| formula | space group | method | V/N [Å³ per atom] | experiment |
|---|---|---|---|---|
| Zn3GaAl5Se10S2 | C2 | r2SCAN+rVV10 | 23.2 | - |
| CaYMgNbO6 | P21 | r2SCAN meta-GGA | 11.8 | - |
| Cu2ScInO4 | P2/m | HSE06 hybrid DFT | 13.3 | - |
| Ca3LaH9 | Cm | r2SCAN meta-GGA | 12.8 | - |
| BaNd2Ir2H12Te | C2/m | r2SCAN meta-GGA | 12.8 | - |
| CsLi11TaSb3S16 | P21 | r2SCAN+rVV10 | 23.4 | - |
| B33 HfNi | Cmcm | r2SCAN meta-GGA | 16.0 | - |
| Li2ZnGaAlS5 | C222 | r2SCAN+rVV10 | 19.4 | - |
| CsAgTe | C2/m | r2SCAN+rVV10 | 37.5 | - |
| K2SrCu4O8 | Immm | r2SCAN meta-GGA | 15.3 | - |
| K15MgIn15SnO32 | Cm | r2SCANh | 14.4 | - |
| Ca2P2O7·H2O | P21/c | r2SCAN meta-GGA | 11.6 | volume 12.40 Å³/atom (180 K, diffraction) |